First-principles data

## SrNiO2 [Fd-3m]
r²SCAN+U results
volume per atom: 13 Å3/atom
experimental value: SrNiO2 (Cmcm): volume = 14.34 Å³/atom (diffraction)

## Sr5Hg7Ti12O36 [Immm]
r²SCAN with independent particles and HSE06's gap, where absorption reaches 1 per μm results
optical absorption edge taken at α = 1 μm⁻¹: 3.21 eV

## Hf2TiSb [I4/mcm]
r2SCAN results
density: 10.62 g/cm3
energy above the lowest-energy combination of other phases: 39 meV per atom
cohesive energy E_c: 5.40 eV/atom
N(E_F): 0.78 per eV per atom

## ThTi2O6 (thorium titanate) [C2/c]
r2SCAN results
ΔE_f: -3.6 eV/atom
experimental value: ThTi2O6 (brannerite, C2/m): formation enthalpy = -3095 kJ/mol (drop solution calorimetry)

## Ba2PtH4 [P-6m2]
r²SCAN+rVV10 results
ΔE_f: -0.5 eV/atom

## CuGaCl4 [P-42c]
r²SCAN+D4 results
magnetic moment: 0.0 μ_B/atom

## WO3 (tungstia) [I41md]
r2SCAN results
volume per atom: 17 Å3/atom
experimental value: WO3 (P21/c): volume = 13.24 Å³/atom (diffraction)

## Pb(SCN)Cl [Pnma]
r²SCAN+rVV10 results
remark: without LO-TO splitting
top zone-centre optical mode: 2120 cm-1

## LiSCN (lithium sulfocyanate) [C2/m]
r2SCAN results
ε_inf: 2.95
lowest optical phonon frequency ω_opt(Γ): -55 cm-1
highest zone-centre vibrational frequency including the LO shift: 2155 cm-1

## MgPt2ZnSn2 [P-4m2]
r²SCAN+rVV10 results
photon-energy span of the hyperbolic band: 0.00 eV
C* value in CIELAB colour space: 44
color coordinate L*: 89
CIELAB a*: -5
b* (yellowness/blueness): 44
lowest plasma energy ħω_p over all polarisations: 6.72 eV

## Sr2LaTaO6 [P21/c]
r2SCAN results
density: 6.52 g/cm3
energy above the lowest-energy combination of other phases: 5 meV per atom
cohesive energy E_c: 6.62 eV/atom

## Y2MoO3(SeO3)3 [P-1]
r2SCAN results
maximum directional lattice thermal conductivity at 300 K from the Boltzmann transport equation with r2SCAN: 4.95 W m-1 K-1
κ-weighted median phonon MFP (r2SCAN, BTE, 300 K): 38.5 nm
lattice contribution to the thermal conductivity at 300 K (directional average, single isotope per element, r2SCAN + BTE): 3.83 W m-1 K-1
four-phonon scattering fraction for heat-carrying modes at 300 K from the Boltzmann transport equation with r2SCAN: 5 %

## cubic perovskite rubidium calcium tribromide
r2SCAN results
ε_inf: 2.80

## PtI2 (platinous iodide) [C2/m], temperature: 300, doping: 19
scattering in proportion to the density of states in r²SCAN with spin-orbit coupling results
n-type Seebeck coefficient S (10¹⁹ cm⁻³, 300 K, DOS-proportional scattering): -295 μV/K
thermopower at 300 K for 10¹⁹ cm⁻³ hole doping with a scattering rate proportional to the density of states: 287 μV/K

## Cd8Si25C25 [P3m1], wavelength: 450, thickness: 10
PBEsol results
b* (yellowness/blueness): 37
C* value in CIELAB colour space: 37
flat-surface solar absorptance: 54 %
visible light transmission (VLT) at 10 nm film thickness: 58 %
photon-energy span of the hyperbolic band: 0.24 eV
reflectance difference between polarizations at 450 nm: 2 points

## Cs2KCoF6 [Fm-3m]
r²SCAN+U results
ΔE_f: -2.8 eV/atom

## MnCrS2 [Pmmn]
r2SCAN results
magnetic moment: 0.0 μ_B/atom

## KBP2O7 [P-1]
r²SCAN+rVV10 results
volume per atom: 14 Å3/atom

## ZnAlSbSe [Pmm2]
HSE06 results
volume per atom: 26 Å3/atom

## Li4MgP2 [R3m]
a calculation of effective masses (r²SCAN on HSE06's structure, without spin-orbit coupling) results
average effective mass of holes with the r²SCAN functional: 0.68 m_e
electron DOS mass: 0.88 m_e
smallest principal value of the conduction-band effective mass tensor: 0.39 m_e
effective electron mass m_n* in the direction of largest mass: 0.41 m_e
energy separation to the next conduction band at the CBM: 1.78 eV
density of states effective mass of holes m_dh: 2.08 m_e

## NiAl5 [I4/mcm]
r2SCAN results
minimum over directions of the r2SCAN phonon-limited resistivity ρ at 300 K: 9.87 uOhm cm
ratio of the largest to the smallest principal resistivity calculated with r2SCAN: 1.92
phonon-limited electrical resistivity at 77 K from the Ziman formula: 1.54 uOhm cm
phonon-limited (1/ρ)(dρ/dT) at T = 300 K from r2SCAN: 0.396 % per K
Drude mean free time of electrons at 300 K from the r2SCAN functional: 16.7 fs
Drude plasma frequency calculated with r2SCAN: 4.50 eV

## KAgSe [P4/nmm]
r²SCAN+rVV10 results
lowest optical phonon frequency: 45 cm-1
highest zone-centre vibrational frequency including the LO shift: 172 cm-1
total hyperbolic bandwidth: 37 cm-1

## Sr2CuO2Cl2 (SCOC) [I4/mmm], element: O, hole: whole
r2SCAN results
ΔE (1st peak − 1st inflection point): 0.5 eV

## Ca2NI [P63/mmc]
r2SCAN results
ΔE_f: -1.4 eV/atom

## HoCu3Br6 [R3]
HSE06 results
remark: 4f levels left out
calculated lowest direct bandgap: 3.96 eV

## KAuS [Cmcm]
a calculation of effective masses (r²SCAN on HSE06's structure, without spin-orbit coupling) results
effective hole mass m_h* along the direction of smallest mass: 0.51 m_e
highest hole effective mass in any crystal direction: 5.42 m_e
density of states effective mass of holes m_dh: 1.56 m_e
separation ΔE between the top valence band and the next lower band at the hole band edge: 1.46 eV
smallest energy separation to the next band among states near the valence band maximum: 1.31 eV

## Nb4Te2O13(TeO3) [P21]
r²SCAN+D4 results
magnetic moment: 0.0 μ_B/atom

## Rb2K2BeAs2 [R-3m]
r2SCAN results
magnetic moment: 0.0 μ_B/atom

## Ti2TaAu [P4/mmm]
isotropic Eliashberg theory in PBEsol results
isotropic Eliashberg T_c: 1.6 K

## BaCu2Se2 [I4/mmm]
r²SCAN, quasi-harmonic to first order results
mean linear thermal expansion coefficient at 300 K from r2SCAN: 26.6 ×10⁻⁶ K⁻¹
Grüneisen γ (300 K, r²SCAN): 2.57
thermal pressure coefficient αK_T at 300 K calculated with r²SCAN: 4.81 MPa/K
experimental value: BaCu2Se2 (Pnma): Grüneisen parameter = 2.03 (295 K, heat capacity with expansion and bulk modulus from synchrotron XRD)

## SrGaSnH [P3m1], element: Sr
PBEsol, harmonic results
single-axis r.m.s. vibration amplitude of strontium at 298 K calculated with the PBEsol functional: 0.113 Å

## Na4BaSbP [R3m]
r2SCAN results
ΔE_f: -0.7 eV/atom